CaLaPt4Sn2 (P-6m2), In substituting for Sn, 1 in 8 by DFT (PBEsol) => substitution energy 0.2 eV
MgBePbGeP$_4$ (I-4) by DFT (PBEsol) => transverse speed of sound in a polycrystal 2.910 km/s, elastic Debye temperature 348.6 K
(10-10) Ru$_3$Ir$_2$Co surface (P-3m1), 9.2-Å-thick slab by DFT (PBEsol) => density of states within about 0.2 eV of the Fermi level 1.347 states/eV per atom, spin polarisation near the Fermi level -5.82 %, largest spin moment on one atom 1.369 μB
In$_2$Ga$_4$Te$_3$S$_3$ (Cm), freestanding sheet, number of layers: 1 by r2SCAN+D3(BJ) => cleavage energy 0.3 J/m2
Rb$_3$KCl$_8$ (P1) by evGW0@r2SCAN => calculated band gap 5.8 eV
nickel monosilicide (C2/m) by PBEsol+DMFT => largest lasting moment of a d shell in the paramagnet 0.034 μB, largest instantaneous moment of a d shell 0.967 μB, mass enhancement of the quasiparticles 1.118
Rb$_2$NiBr$_4$Cl$_2$ (I4/mmm) by DFT (PBEsol) => volume 28 Å³/atom
BeHg$_3$Se$_2$Te$_2$ (Pmm2), Br$_{\mathrm{Se}}$ (next to 4 Hg), 1 in every 8 substituted by GAM => substitution energy -0.4 eV
cadmium gallium oxide (P-42m), neutral Vac$_{\mathrm{O}}$, 28-atom host supercell, chemical potentials taken from the elemental phases by hybrid DFT (HSE06) (remark: doubtful: it includes the strain energy of another functional's geometry) => formation energy 4.0 eV
InClBr2 (P1), sheet, 2 layers by r2SCAN+D3(BJ) => electron affinity 4.2 eV
Sn$_2$Si$_5$C$_2$Ge$_5$ (P1) by hybrid DFT (HSE06) => density of states within about 0.4 eV of the Fermi level 0.086 states/eV per atom
NbPt$_3$ (P2$_1$/m) by DFT (PBEsol) => density of states within about 0.4 eV of the Fermi level 0.519 states/eV per atom
Fr$_4$OCl$_2$, film with its surfaces parallel to the (100) planes, ~14 Å thick, indexed on the ordered crystal's axes, outermost Fr replaced by Rb by HISS+SOC => electron affinity 1.3 eV
Ba$_2$LaFeO$_6$ (Fm-3m), neutral Vac$_{\mathrm{Ba}}$, 30 atoms per supercell by hybrid DFT (HSE06) (remark: not the ground state) => calculated widest gap near the Fermi level 1.310 eV, calculated gap between filled and empty levels 0.281 eV, net spin moment of the cell 11 μB, largest spin moment on one atom 2.796 μB
Ta$_4$NiPt (I422) by PET-OMat-S (machine-learned potential) => bulk modulus 221 GPa
(101) aluminium antimonide surface (P4$_2$/mnm), 11.3-Å-thick slab by HISS+SOC => calculated smallest direct gap 1.907 eV [observed: bulk AlSb (zincblende, F-43m): smallest direct gap = 2.22 eV (298 K, electroreflectance)]
MgHgO2 (C2/c) by hybrid DFT (HSE06) => volume 13 Å³/atom
C15 PuIr$_2$, Ta$_{\mathrm{Pu}}$, 1 in every 8 substituted by DFT (PBEsol) => largest spin moment on one atom 4.731 μB
Hf$_3$Ir$_2$Au$_3$ (P-62m), Cd$_{\mathrm{Au}}$, 1 in every 9 substituted by r2SCAN-L (remark: doubtful) => density of states within about 0.4 eV of the Fermi level 0.486 states/eV per atom
LaRh$_3$B$_2$ (P6/mmm) by BEEF-vdW => volume 14 Å³/atom [observed: volume = 13.63 Å³/atom (diffraction)]
TbRh2Ge2 (I4/mmm) by MVS => calculated band gap 0.0 eV
A15 V$_3$Sn (Pm-3n), Mo$_{\mathrm{V}}$, dopant: Mo, 16.7% by HISS => density of states within about 0.4 eV of the Fermi level 0.557 states/eV per atom
ZrPo (P6$_3$/mmc) by BLYP => density of states within about 0.2 eV of the Fermi level 0.403 states/eV per atom
ZrMoAl$_6$ (P4/mmm), neutral Vac$_{\mathrm{Mo}}$, 32 atoms per supercell by DFT (PBEsol) => density of states within about 0.4 eV of the Fermi level 0.319 states/eV per atom
(11-20) Sr$_3$Ca$_5$ surface (R-3m), 10.0-Å-thick slab by hybrid DFT (HSE06) => calculated band gap 0.0 eV
(110) Sr$_4$ZnIn$_3$ surface (P4/mmm), 8.3-Å-thick slab by DFT (PBEsol) => surface energy 0.6 J/m2
MnFe$_2$Pd$_2$Ni$_7$ (P-4m2), Au$_{\mathrm{Pd}}$, 1 in every 8 substituted by DFT (PBEsol) => substitution energy 0.3 eV
Ga$_7$AsSb$_6$ (Imm2), neutral As$_{\mathrm{Sb}}$ (site 2 of 3), 28 atoms per supercell by r2SCANh => calculated widest gap near the Fermi level 0.602 eV, calculated gap between filled and empty levels 0.602 eV
(110) Mo$_2$RhNi surface (Pmmm), 6.6-Å-thick slab by vdW-DF-cx (remark: doubtful: it includes the strain energy of another functional's geometry) => surface energy 3.0 J/m2
Mg$_4$Zr$_4$Pd$_7$Pt (Cm) by DFT (r2SCAN) => mean distance from Pd to its 11 nearest neighbours 2.831 Å, mean distance from Pt to its 11 nearest neighbours 2.827 Å
BiSbGe$_2$O$_7$ (C2) by M06 => calculated band gap 3.6 eV
Np2Pd2In (P4/mbm) by hybrid DFT (HSE06) (remark: not the ground state; doubtful: the cells may be in different spin or electronic states, so their differences needn't come from the stated change) => density of states within about 0.4 eV of the Fermi level 0.510 states/eV per atom, spin polarisation near the Fermi level 12.53 %